First-principles data

Compound  Space group  System  measured  Functional  Remark  Result
Al2 P1 Sb1  No. 115  -  -  LAK  -  computed smallest direct gap 1.246 eV
Al1 B1 N2  No. 160  -  -  DFT (PBEsol)  -  density 3.332 g/cm³; mean distance to the nearest neighbour 1.642 Å; lattice constant a 2.847 Å; lattice constant c 14.02 Å; mean distance from the B site to its 4 nearest neighbours 1.674 Å
C3 Si2 Ti1  No. 119  -  -  DFT (PBEsol)  -  lattice constant a 3.144 Å; lattice constant c 13.58 Å; density 3.465 g/cm³; mean distance to the nearest neighbour 1.914 Å
Al2 B1 P3  No. 119  -  -  DFT (PBEsol)  doubtful  lattice thermal conductivity along the c axis at 300 K 34.74 W/(m K)
indium phosphide  -  +1.5% (001) biaxial strain, out-of-plane dimension fixed  -  DFT (PBEsol)  -  mean distance to the nearest neighbour 2.571 Å; shortest distance from In to its first shell of neighbours 2.571 Å; longest distance from In to its first shell of neighbours 2.571 Å
rock-salt ZrB  Fm-3m  -  -  DFT (PBEsol)  -  density of states within about 0.2 eV of the Fermi level 0.578 states/eV per atom; mean Fermi velocity 6.467 10⁵ m/s; shear modulus (Hill average) 86.73 GPa; Young's modulus (Hill average) 222.3 GPa; elastic constant C11 386.6 GPa; elastic constant C12 61.55 GPa
O3 Sn1 Zn2  No. 139  -  -  r2SCAN meta-GGA  -  density 6.683 g/cm³; mean distance to the nearest neighbour 2.106 Å; lattice constant a 3.320 Å; lattice constant c 13.41 Å; mean distance from the Sn site to its 6 nearest neighbours 2.360 Å
Hg1 Se1 Te1 Zn1  No. 160  -  -  DFT (PBEsol)  -  elastic constant C44 16.11 GPa; Poisson's ratio (Hill average) 0.343; longitudinal speed of sound in a polycrystal 3.204 km/s; transverse speed of sound in a polycrystal 1.566 km/s; elastic Debye temperature 171.8 K
As1 B2 N1  No. 115  under 3 GPa pressure  -  DFT (PBEsol)  -  computed band gap 0.00 eV
antifluorite beryllium carbide  -  ε_[111] = +1.6%, uniaxial  unstrained Be2C (Fm-3m): volume 6.77 Å³/atom (diffraction)  optB86b-vdW  -  volume 6.9 Å³/atom
KLiS  F-43m  -  -  vdW-DF2  -  computed band gap 2.57 eV
gold  -  under 2 GPa pressure  Au (Fm-3m) at ambient pressure: volume 16.88 Å³/atom (293 K, diffraction)  EAM (force field)  -  volume 16.8 Å³/atom
cesium hexachloroselenate  No. 225  -  -  DFT (PBEsol)  -  hole mass (harmonic mean over directions) 2.331 m_e
rutile-type osmium dioxide  -  under 10 GPa pressure  -  DFT-LDA  -  computed band gap 0.00 eV
Mo2 Nb1 Ta1  No. 225  -  -  DFT (PBE)  -  energy of formation -0.15 eV/atom
L10 PtZn  No. 123  under 7.5 GPa pressure  -  DFT (PBEsol)  -  bulk modulus 242 GPa
w-boron nitride  -  -  -  AM05  -  hole mass (harmonic mean over directions) 0.692 m_e
Ga2PSb  P-4m2  -  -  GW (G0W0@PBE)  -  computed band gap 0.57 eV
AuCd-type MoPt  -  -  a = 4.475, b = 2.729, c = 4.914 Å (on the paper's own axes); MoPt (phase not stated): density 15.7 g/cm³ (approximate)  DFT (PBEsol)  -  lattice constant a 4.455 Å; lattice constant b 2.718 Å; lattice constant c 4.913 Å; density 16.25 g/cm³; mean distance to the nearest neighbour 2.718 Å
IrPtAl2  P4/mmm  -  -  PET-OMat-S (machine-learned potential)  without LO-TO splitting  top optical phonon 377 cm-1
As1 Bi3 Y4  No. 221  -  -  LAK  doubtful: it includes the strain energy of another functional's geometry  energy of formation -0.99 eV/atom
Al1 As1 In2 P2  No. 156  -  -  r²SCAN+rVV10  -  mean electron mass 0.10 m_e
alpha-aluminum fluoride  -  under biaxial strain of -3% in the (0001) plane  AlF3 (phase not stated): thermal conductivity 0.31 W/(m K) (cross-plane, 0.194-0.544 um film on sapphire)  PET-OMat-S (machine-learned potential)  -  mean lattice thermal conductivity at 300 K 18.82 W/(m K); lattice thermal conductivity across the c axis at 300 K 16.32 W/(m K); lattice thermal conductivity along the c axis at 300 K 23.84 W/(m K); mean lattice thermal conductivity at 300 K with a single isotope of each element 18.82 W/(m K)
Cd1 Mg2  No. 63  -  -  DFT (PBEsol)  -  volume 20.9 Å³/atom
Ge1 Ru2 Si1  No. 123  -  -  MACE-MPA-0 (machine-learned potential)  -  bulk modulus 286 GPa
rhombohedral lithium niobate  No. 161  under 4 GPa pressure  LiNbO3 (R3c) at ambient pressure: C33 242.4 GPa (single crystal, constant electric field), C44 59.5 GPa (single crystal), longitudinal speed of sound 6.6 km/s (single crystal), Debye temperature 583 K (4 to 10 K, calorimetric, niobium-rich crystal, heat capacity); LiNbO3 (trigonal, R3c) at ambient pressure: Poisson's ratio 0.261 (single crystal, 298 K, Hill average of single-crystal constants, adiabatic, ultrasonic pulse), transverse speed of sound 3.777 km/s (single crystal, 293 K, Hill average of single-crystal constants, adiabatic, resonance)  DFT (PBEsol)  -  elastic constant C33 256.3 GPa; elastic constant C44 70.98 GPa; Poisson's ratio (Hill average) 0.270; longitudinal speed of sound in a polycrystal 6.959 km/s; transverse speed of sound in a polycrystal 3.908 km/s; elastic Debye temperature 597.4 K
Be1 K4 Sb2  No. 166  -  -  DFT (PBEsol)  -  elastic constant C33 37.44 GPa; elastic constant C44 2.64 GPa; Poisson's ratio (Hill average) 0.329; longitudinal speed of sound in a polycrystal 2.956 km/s; transverse speed of sound in a polycrystal 1.493 km/s; elastic Debye temperature 146.3 K
In1 Nb6 Sn1  No. 200  -  -  MS2  -  volume 18.4 Å³/atom
NiAs-type AuSn  -  under biaxial strain of -0.8% in the (11-20) plane  -  DFT (PBEsol)  -  density of states within about 0.2 eV of the Fermi level 0.326 states/eV per atom; mean Fermi velocity 11.44 10⁵ m/s; Drude plasma energy (mean over directions) 7.354 eV; resistivity times mean free path, ρλ (mean over directions) 10.99 10⁻¹⁶ Ω m²; energy relative to the unstrained cell 1.138 meV/atom; mean in-plane stress, positive in tension -1.049 GPa
Na2MgZnAs2  P-4m2  -  -  PET-OMAD-S (machine-learned potential)  -  transverse speed of sound in a polycrystal 2.404 km/s; elastic Debye temperature 287.2 K
Ta3 V1  No. 225  -  -  DFT-LDA  -  density of states within about 0.4 eV of the Fermi level 1.359 states/eV per atom; energy of mixing from V and Ta in the Im-3m structure 46.30 meV/atom
Be2 Se1 Te1  No. 115  -  -  DFT (PBEsol)  -  volume 19.5 Å³/atom